First-principles data

AgNi8In3 (R3m), at 2.5 GPa; r2SCAN meta-GGA; lattice constant a 4.812 Å; unit-cell edge length c 23.57 Å; theoretical density 9.716 g cm⁻³; mean nearest-neighbour (NN) spacing 2.522 Å; minimum distance from Ag to its nearest neighbors 2.794 Å; d_max from Ag to its first coordination shell 2.901 Å
In3Ga5Sb5As3 (Pmm2), ε_biax = +1% in the (100) plane; PET-MAD-S 1.6 (machine-learned potential); cell volume per atom 29.1 Å3/atom
CoV intermetallic (Pm-3m), uniaxial [110] strain of +1%; HSE06 hybrid DFT; calculated bandgap energy 0.00 eV
VNi7 intermetallic (Fm-3m), ε_biax = +2% in the (001) plane; DFT (PBEsol); theoretical density 8.951 g cm⁻³; mean nearest-neighbour (NN) spacing 2.457 Å; minimum distance from Ni to its nearest neighbors 2.457 Å; d_max from Ni to its first coordination shell 2.512 Å; out-of-plane strain normal to (001) -2.544 %
Co3Ag2Cu2 intermetallic (Cm), at 10 GPa; MVS; magnetic moment per atom 0.77 μB per atom
MgGeO3 (R-3), R-3 ordered phase, 62% dissimilar pairs; SevenNet-0 (machine-learned potential); total energy with respect to the R-3 configuration with 25% unlike-atom pairs 147.9 meV/atom
Mn2PdNi6 (C2/m); r2SCAN meta-GGA; cell volume per atom 11.8 Å3/atom
hafnium niobium tungsten oxide (HfNb2WO10) (P4), at 10 GPa; DFT (PBEsol); calculated bandgap energy 1.69 eV
TaAu6Sb (P4/mmm); TM; DOS near E_F (about ±0.2 eV) 0.735 states/eV per atom
Be4FeSn intermetallic (F-43m); LAK; hole effective mass m_h* harmonically averaged over directions 0.469 m_e
Mn2HgGa intermetallic (P4/mmm), at the lattice parameters of Mn2ZnGa; r2SCAN meta-GGA; magnetic moment per atom 1.50 μB per atom
gallium aluminum carbide (GaAl2C) (P63/mmc); rMS-RPBEl; DOS near E_F (about ±0.2 eV) 0.215 states/eV per atom
cesium yttrium cadmium chloride (CsYCdCl6) (P312), at the lattice parameters of CsScCdCl6; HSE06 hybrid DFT (remark: doubtful); hole effective mass m_h* harmonically averaged over directions 4.611 m_e
strontium palladium chloride (SrPdCl6) (R-3); r2SCAN meta-GGA (remark: doubtful); hole effective mass m_h* harmonically averaged over directions 2.685 m_e
SiSbTe3 (Cm), Cm ordered phase, 33% dissimilar pairs; r²SCAN+rVV10; calculated bandgap energy 0.00 eV; vs experiment: SiSbTe3 (R-3): band gap = 0.6 eV (powder, optical absorption edge)
N (C2221), at 2 GPa; r²SCAN+D4; median photon energy hν for optical transitions 11.66 eV
La6Al2NO (Fm-3m), ε_biax = -1% in the (110) plane; r2SCAN meta-GGA; energy relative to the unstrained structure 2.370 meV/atom; average of the two in-plane principal stresses (tension taken as positive) -1.437 GPa
indium tungsten oxide (In6WO12) (R-3), ε_biax = +2.4% in the (10-10) plane; DFT (PBEsol) (remark: doubtful); hole effective mass m_h* harmonically averaged over directions 4.437 m_e
RbBaTeF (P4/nmm); PET-MAD-S 1.6+D3(BJ) (machine-learned potential); arithmetic mean of the Voigt and Reuss shear moduli 13.85 GPa; E_Hill 35.67 GPa; C11 47.37 GPa; C12 11.29 GPa; C13 22.97 GPa; C33 44.80 GPa
Ti2Co7 intermetallic (C2/m); r2SCAN meta-GGA (remark: doubtful); magnetic moment per atom 1.06 μB per atom
scandium rhodium germanide (ScRhGe) (P-62m), uniaxial [11-20] strain of -1.6%; r2SCAN meta-GGA; average strain perpendicular to the loading direction 0.491 %
scandium aluminum oxide (Sc6Al2O) (Fm-3m); HSE06 hybrid DFT; calculated bandgap energy 0.00 eV
Na3AsS4 (I-43m); HSE06 hybrid DFT; conduction-band effective mass 0.58 m_e
Fe3Ni2 intermetallic (P4/mmm), uniaxial [100] strain of +0.8%; EAM (force field); energy relative to the unstrained structure 0.245 meV/atom; uniaxial stress (+ tensile, − compressive) 0.950 GPa
In2Cu2Hf2Se5S (Pm), -1.5% uniaxial strain along [100]; DFT (PBEsol); energy relative to the unstrained structure 0.661 meV/atom; uniaxial stress (+ tensile, − compressive) -0.534 GPa
Fe7Pt2Ni5 intermetallic (P4/mmm); PET-OMat-S (machine-learned potential); C44 117.3 GPa; isotropic Poisson ratio (VRH) 0.260; polycrystalline P-wave velocity 5.163 km s⁻¹; transverse elastic wave velocity in the polycrystal 2.942 km s⁻¹; θ_D^el 424.2 K
zirconium titanium nitride (ZrTiN2) (C2/m), uniaxial [100] strain of -4.5%; DFT (PBEsol); cell volume per atom 10.4 Å3/atom
barium iron platinum oxide (BaFePtO6) (P-31c), AFM, alternating (0001) planes; DFT-LDA (remark: doubtful); magnetic moment per atom 0.00 μB per atom
Cu4Ni2SiGeO10 (Cm), uniaxial [001] strain of +0.75%; PET-OMat-S (machine-learned potential); energy relative to the unstrained structure 0.390 meV/atom; uniaxial stress (+ tensile, − compressive) 1.384 GPa
neptunium palladium silicide (NpPd2Si2) (I4/mmm); rMS-RPBEl (remark: doubtful: the average over energy may be far from the value at the Fermi level itself, and can even change the other way); DOS near E_F (about ±0.4 eV) 1.563 states/eV per atom
Ba2SrAu3In9 intermetallic (Fmm2); PET-MAD-S 1.6 (machine-learned potential); formation energy per atom -0.61 eV atom⁻¹
In2GaAlSb4 (Amm2), +1% biaxial strain in the (001) plane, other dimensions held; DFT (PBEsol); energy relative to the unstrained structure 1.979 meV/atom; average of the two in-plane principal stresses (tension taken as positive) 1.010 GPa